Computed values

| Crystal | Symmetry | System | Functional | Remark | Result | experiment |
|---|---|---|---|---|---|---|
| tetragonal I2 K2 O1 Rb2 | #139 | Ho_K | r2SCAN+rVV10 with HSE06 band edges | further charges may be stable | number of unpaired non-4f electrons (q = +2) 0.00; number of unpaired non-4f electrons (q = +1) 1; number of unpaired non-4f electrons (q = 0) 0.00 | - |
| (02-21) rhombohedral B6 Fe12 La1 surface | #166 | terminated by La over 2 Fe | r2SCAN meta-GGA | - | E_vac − E_F 3.18 eV | - |
| monoclinic indium gallium zinc oxide | #10 | F_i-Si_Ga pair, ordered mixed crystal | HSE06 hybrid DFT | Si_Ga–F_i can rearrange into a lower defect; F_i can rearrange into a lower defect | E_bind for Si_Ga (q = +1) + F_i (q = 0) ⇌ (Si_Ga–F_i) (q = +1) (> 0 is attractive) 0.02 eV | - |
| orthorhombic Ca1 P2 Sr1 Zn1 | #36 | C_P, 4a (0, 0.17, 0.73) | r2SCAN with HSE06 band edges | further charges may be stable | charge-state transition level (0/-1) referenced to the VBM 0.15 eV; charge-state transition level (0/-1) under the CBM 0.85 eV | - |
| (20-1) monoclinic C4 Ru1 Sc3 surface | #12 | terminated by a half-occupied layer of Sc over 2 C, Sc and Ru | r2SCAN meta-GGA | - | E_vac − E_F 3.69 eV | - |
| CuO | P42/mmc | - | r2SCAN meta-GGA | - | cell volume per atom 10.8 A^3/atom | CuO (C2/c): volume = 9.85 Å³/atom (diffraction) |
| ZB gallium monoarsenide | - | Si_As-C_As pair | HSE06 hybrid DFT | - | E_bind for C_As (q = -1) + Si_As (q = -1) ⇌ (C_As–Si_As) (q = -2) (> 0 is attractive) -0.28 eV | - |
| (0001) rhombohedral Cr3 Cu2 Ge1 S8 surface | #166 | terminated by a half-occupied layer of Ge over Cu | r2SCAN meta-GGA | - | vertical relaxation of surface germanium (negative towards the centre of the slab) 0.03 Å | - |
| (10-10) hexagonal titanium diboride surface | - | terminated by a half-occupied layer of Ti over B | r2SCAN meta-GGA | - | E_vac − E_F 3.48 eV | TiB2 (P6/mmm): work function = 4.1 eV (298 K) |
| orthorhombic Ba1 Ga2 Se4 | #66 | v_Se, 8l Wyckoff site, x = 0.24, y = 0.91, z = 0 | HSE06 hybrid DFT | - | charge-state transition level (-1/-2) referenced to the VBM 2.81 eV; charge-state transition level (-1/-2) under the CBM 0.00 eV | - |
| trigonal Cu1 S2 Sc1 | #156 | Zr_Sc, under the most favorable growth conditions for the defect | r2SCAN with HSE06 band edges | - | formation energy (E_F = E_g/2) 0.45 eV | - |
| wurtzite gallium mononitride | #186 | Sn_Ga-F_N pair | r2SCAN meta-GGA | - | lowest total energy found for defects 3.23 Å apart minus that of the nearest pair in the +3 charge state -0.54 eV; lowest total energy found for defects 3.73 Å apart minus that of the nearest pair in the +3 charge state -0.62 eV; lowest total energy found for defects 3.74 Å apart minus that of the nearest pair in the +3 charge state -0.62 eV; lowest total energy found for defects 4.54 Å apart minus that of the nearest pair in the +3 charge state -0.70 eV | - |
| (110) triclinic C14H16N2O8Zn surface | #2 | terminated by 2 H (out of 3 H) over H, from the bulk band edges | HSE06 hybrid DFT | - | VBM depth below vacuum 6.48 eV | - |
| Ga1.917Ag0.083O3 | C2/m | random alloy | r2SCAN meta-GGA | - | alloy formation energy relative to the end members 8.7 meV atom⁻¹; interaction parameter Ω 0.544 eV per shared site; net spin moment m_s 0.03 μB per atom; density ρ 5.96 g/cm^3; relative volume of mixing ΔV_mix/V_Vegard 0.2 % | - |
| cubic Al1 In7 P8 | #216 | P_In, 4a (0, 0, 0) | r2SCAN+rVV10 with HSE06 band edges | further charges may be stable | ZPL energy for hole capture by the +1 charge state 0.98 eV; Franck-Condon shift d_FC for capture of a hole by a center of charge +1 0.24 eV; average phonon energy ⟨ħω⟩ for hole trapping at a defect of charge +1 33 meV; Huang–Rhys factor (lower bound) for hole capture in the +1 charge state 7.3; classical barrier ΔE_b for non-radiative hole capture in the +1 charge state 0.58 eV; luminescence band maximum for radiative capture of a hole by the defect with charge +1 0.74 eV | - |
| rhombohedral tribarium diarsenate | #166 | - | r2SCAN meta-GGA | - | calculated E_g 5.17 eV | - |
| (100) mullite-type YMn2O5 surface | - | terminated by O over O and Y, from the bulk band edges | HSE06 hybrid DFT | - | VBM depth below vacuum 6.48 eV | - |
| (110) α-Sr2VO4 surface | #139 | terminated by a half-occupied layer of O over Sr2VO2 | r2SCAN meta-GGA | - | m_loc of the uppermost V sites 0.57 μB | - |
| (001) tetragonal Cu3 Se2 surface | #113 | terminated by Se over Cu | r2SCAN meta-GGA | - | surface energy γ 0.41 J m-2 | - |
| monoclinic Hf1 Se3 Tl2 | #11 | Hf_i | r2SCAN+rVV10 with HSE06 band edges | further charges may be stable | charge-state transition level (+4/+3) referenced to the VBM 0.11 eV; charge-state transition level (+4/+3) under the CBM 0.92 eV; charge-state transition level (+3/+2) referenced to the VBM 0.37 eV; charge-state transition level (+3/+2) under the CBM 0.65 eV; charge-state transition level (+2/+1) referenced to the VBM 0.91 eV; charge-state transition level (+2/+1) under the CBM 0.12 eV | - |
| (100) tetragonal S1 Se1 Zn2 surface | #115 | terminated by ZnS over ZnSe, from the bulk band edges | r2SCAN meta-GGA | - | E_vac − E_CBM 3.82 eV | - |
| (01-12) rhombohedral Mg1 Ni4 O8 surface | #166 | terminated by 2 O over MgNi2, from the bulk band edges | r2SCAN+U | - | VBM depth below vacuum 7.34 eV | - |
| cubic S1 Se7 Zn8 | #216 | N_Se, Wyckoff position 4a at (0, 0, 0), chemical potentials most favourable to the defect | r2SCAN with HSE06 band edges | - | formation energy (E_F = E_g/2) 1.60 eV | - |
| (111) monoclinic Ag1 Ca5 O6 surface | #12 | terminated by Ca2O2 over CaAgO2 | r2SCAN meta-GGA | - | bulk CBM minus lowest unoccupied surface-state energy 0.16 eV; mean tensile surface stress (τ_11 + τ_22)/2 2.3 N/m | - |